DFT results

## dimolybdenum nitride (P6₃/mmc)
rVV10 results
remark: doubtful: it includes the strain energy of another functional's geometry
formation energy: -0.31 eV/atom
experiment: Mo2N (phase not stated): formation enthalpy = -19.5 kcal/mol (298.15 K, combustion calorimetry)

## Cd4SeTe3 (Pmm2), -4.5% biaxial strain in the (100) plane
PBEsol results
mh* (harmonic average over directions): 0.147 m₀
elastic strain energy: 28.59 meV atom⁻¹
⟨σ∥⟩ (tension positive): -2.945 GPa

## ZnZrN₂ (Ima2)
PET-MAD-S 1.6 (machine-learned potential) results
volume per atom: 17.8 Å3/atom

## CoHgPb₄ (I422)
SevenNet-0 (machine-learned potential) results
lowest optical-branch frequency at the BZ center (negative for an imaginary mode): -38.98 cm^-1

## Zr2HfO6 (I4/mmm), at 4.5 GPa
PBEsol results
volume per atom: 10.6 Å3/atom

## TaTe2, sheet
BLYP results
DOS within ~0.2 eV of EF: 0.773 states/eV per atom

## TaW2MoS8 (Pmm2), +2.25% shear strain between [100] and [001]
GFN1-xTB (tight binding) results
DOS within ~0.4 eV of EF: 0.280 states/eV per atom
elastic strain energy: 1.802 meV atom⁻¹
shear stress σs: 1.523 GPa

## Ta₂Nb₄AsP₅ (Imm2), +1.5% biaxial strain in the (001) plane, other dimensions held
PET-OMAD-S (machine-learned potential) results
elastic strain energy: 9.916 meV atom⁻¹
⟨σ∥⟩ (tension positive): 6.428 GPa

## Pt3Au (Pm-3m)
PET-OMAD-S (machine-learned potential) results
lowest optical-branch frequency at the BZ center (negative for an imaginary mode): 115.3 cm^-1

## Hf₂ZrSi₃N₈ (P1), +1% biaxial strain in the (010) plane
PBEsol results
longest Zr–neighbour distance in the first coordination sphere: 2.215 Å
perpendicular strain ε⊥ along the (010) normal: -0.720 %

## MnPtCo₆ (P4/mmm), +1.12% shear strain between [001] and [100]
PBEsol results
remark: not the ground state
nearest-neighbor distance averaged over all atoms: 2.465 Å
min. Mn–1NN distance: 2.455 Å
longest Mn–neighbour distance in the first coordination sphere: 2.513 Å

## rhenium hexachloride (R-3), at 4 GPa
r²SCAN results
calculated band gap: 0.00 eV

## SnSi₂Ge₃ (Imm2), +2.4% biaxial strain in the (001) plane, other dimensions held
SevenNet-0 (machine-learned potential) results
elastic strain energy: 9.580 meV atom⁻¹
⟨σ∥⟩ (tension positive): 2.499 GPa

## vacancy-ordered double perovskite cesium tellurium bromide (Fm-3m)
PBEsol results
calculated band gap: 1.90 eV
experiment: optical gap = 1.9 eV (powder, absorption edge)

## Tl₄PbI₆ (Pbam)
MACE-MPA-0 (machine-learned potential) results
formation energy: -0.81 eV/atom

## CuO (P42/mmc)
PBEsol results
remark: without LO-TO splitting
highest phonon wavenumber at q = 0 (without LO–TO splitting): 543 cm^-1
experiment: CuO (monoclinic (tenorite), C2/c): highest zone-centre phonon = 625 cm⁻¹ (powder, 300 K, Raman spectroscopy)